First-principles data

## Cu6ZnGe in P-6m2
GGA-PBEsol results
electronic density of states near the Fermi level (within about 0.2 eV): 0.304 states/eV per atom

## TaW2Co2 in I4/mmm
LDA results
electronic density of states near the Fermi level (within about 0.2 eV): 1.056 states/eV per atom

## D022 TaPd3
rev-vdW-DF2 results
electronic density of states near the Fermi level (within about 0.2 eV): 0.381 states/eV per atom
mean carrier speed at the Fermi energy: 5.123 10⁵ m/s

## CaPbTi2S6 in P4/mmm, on the lattice of SrPbTi2S6
GGA-PBEsol results
electronic density of states near the Fermi level (within about 0.2 eV): 0.295 states/eV per atom

## Ta3Ru2 in P4/mmm, under 1.5 GPa
rSCAN results
electronic density of states near the Fermi level (within about 0.2 eV): 0.935 states/eV per atom

## MnFeCo in I4mm, [100], [001] shear strain component = +1.12%
GGA-PBE results
remark: doubtful
electronic density of states near the Fermi level (within about 0.2 eV): 1.503 states/eV per atom
mean carrier speed at the Fermi energy: 2.514 10⁵ m/s
spin polarization near the Fermi level: -28.06 %
maximum spin magnetic moment on a single atom: 1.872 μ_B
strain energy Es: 0.638 meV atom⁻¹
shearing stress: 1.687 GPa

## ordered CuSe0.5Te0.5 in P-6m2
LDA results
electronic density of states near the Fermi level (within about 0.2 eV): 0.542 states/eV per atom
mean carrier speed at the Fermi energy: 6.851 10⁵ m/s

## B2 ScAl in Pm-3m
PBEsol+SOC results
electronic density of states near the Fermi level (within about 0.2 eV): 0.398 states/eV per atom
mean carrier speed at the Fermi energy: 4.531 10⁵ m/s

## CaZn2Cu3 in Cmmm
SCAN results
remark: doubtful: the k-mesh, or the interpolation on it, may be too coarse
electronic density of states near the Fermi level (within about 0.2 eV): 0.438 states/eV per atom

## HfTaNb2N4 in P2/m, under 10 GPa
GGA-PBEsol results
electronic density of states near the Fermi level (within about 0.2 eV): 0.369 states/eV per atom

## Fe2Co3Pt3 in P4mm
LAK results
electronic density of states near the Fermi level (within about 0.2 eV): 0.543 states/eV per atom
spin polarization near the Fermi level: -47.77 %
maximum spin magnetic moment on a single atom: 3.389 μ_B

## B2 nickel monoaluminide, lattice fixed to that of IrAl
GGA-PBEsol results
electronic density of states near the Fermi level (within about 0.2 eV): 0.466 states/eV per atom
mean carrier speed at the Fermi energy: 6.905 10⁵ m/s
shear modulus (VRH average): 52.23 GPa
E_Hill: 131.9 GPa
C11: 128.6 GPa
C12: 74.87 GPa
lab value: unstrained NiAl (Pm-3m): shear modulus = 71.5 GPa (polycrystal, 295 K); unstrained NiAl (B2, Pm-3m): Young's modulus = 206 GPa, C12 = 143 GPa (single crystal, 298 K); unstrained NiAl (Pm-3m): C11 = 212 GPa

## MoGe in P213, biaxially strained by +2% in the (001) plane
r²SCAN results
electronic density of states near the Fermi level (within about 0.2 eV): 0.730 states/eV per atom

## trigonal platinum dibismuthide in P31m
rSCAN results
electronic density of states near the Fermi level (within about 0.2 eV): 0.395 states/eV per atom

## Hf2ZrMoN4 in P4mm, at 4 GPa
GGA-PBE results
electronic density of states near the Fermi level (within about 0.2 eV): 0.469 states/eV per atom

## C40 tantalum disilicide, ε_[1-100] = -3%, uniaxial
GGA-PBE results
electronic density of states near the Fermi level (within about 0.2 eV): 0.365 states/eV per atom

## Cs4Sn3S3 in Fmm2
optB88-vdW results
remark: doubtful
electronic density of states near the Fermi level (within about 0.2 eV): 0.317 states/eV per atom

## ThAu in Cmcm, +0.5% biaxial strain in the (001) plane
rVV10+SOC results
electronic density of states near the Fermi level (within about 0.2 eV): 1.093 states/eV per atom
mean carrier speed at the Fermi energy: 2.966 10⁵ m/s

## HfZrC2 in R-3m, +3% biaxial strain in the (0001) plane, other dimensions held
r²SCAN results
electronic density of states near the Fermi level (within about 0.2 eV): 0.129 states/eV per atom

## SrPd2Sb2 in P4/nmm, on the lattice of LaPd2Sb2
r²SCAN results
electronic density of states near the Fermi level (within about 0.2 eV): 0.439 states/eV per atom

## Ga2NP in P-3m1
TPSS results
electronic density of states near the Fermi level (within about 0.2 eV): 0.332 states/eV per atom
mean carrier speed at the Fermi energy: 8.950 10⁵ m/s

## AgCoCuBi in P3m1
GGA-PBEsol results
electronic density of states near the Fermi level (within about 0.2 eV): 0.803 states/eV per atom
mean carrier speed at the Fermi energy: 2.512 10⁵ m/s
spin polarization near the Fermi level: -36.16 %
maximum spin magnetic moment on a single atom: 1.044 μ_B

## MoPtSi in F-43m
r²SCAN results
electronic density of states near the Fermi level (within about 0.2 eV): 1.251 states/eV per atom
mean carrier speed at the Fermi energy: 2.466 10⁵ m/s

## WNb2 in P-3m1
GGA-PBE results
electronic density of states near the Fermi level (within about 0.2 eV): 0.949 states/eV per atom

## AgCuCoGe in F-43m, at 10 GPa
GGA-PBEsol results
electronic density of states near the Fermi level (within about 0.2 eV): 0.665 states/eV per atom
mean carrier speed at the Fermi energy: 4.589 10⁵ m/s

## zinc-blende niobium(III) nitride
LDA results
electronic density of states near the Fermi level (within about 0.2 eV): 0.660 states/eV per atom
mean carrier speed at the Fermi energy: 3.810 10⁵ m/s
energy relative to the rock-salt phase: 360.2 meV atom⁻¹

## rock-salt TiN in Fm-3m, -0.75% biaxial strain in the (001) plane
LDA results
electronic density of states near the Fermi level (within about 0.2 eV): 0.386 states/eV per atom
mean carrier speed at the Fermi energy: 7.537 10⁵ m/s
strain energy Es: 2.384 meV atom⁻¹
mean biaxial stress (tension positive): -6.071 GPa

## GeVCSn in R3m
LDA results
electronic density of states near the Fermi level (within about 0.2 eV): 0.604 states/eV per atom
mean carrier speed at the Fermi energy: 5.060 10⁵ m/s

## La3MnBr3 in Pm-3m
GGA-PBEsol results
remark: not the ground state
electronic density of states near the Fermi level (within about 0.2 eV): 1.018 states/eV per atom
spin polarization near the Fermi level: -0.65 %
maximum spin magnetic moment on a single atom: 3.799 μ_B

## Nb2MoCN2 in P3m1
GGA-PBE results
electronic density of states near the Fermi level (within about 0.2 eV): 0.235 states/eV per atom

## HfTiN2 in P4/mmm, +1.2% shear strain between [100] and [001]
GGA-PBE results
electronic density of states near the Fermi level (within about 0.2 eV): 0.418 states/eV per atom
mean carrier speed at the Fermi energy: 7.247 10⁵ m/s
strain energy Es: 0.654 meV atom⁻¹
shearing stress: 1.621 GPa

## MnCoNi6 in P4/mmm
LDA results
electronic density of states near the Fermi level (within about 0.2 eV): 1.271 states/eV per atom
spin polarization near the Fermi level: -54.80 %
maximum spin magnetic moment on a single atom: 3.022 μ_B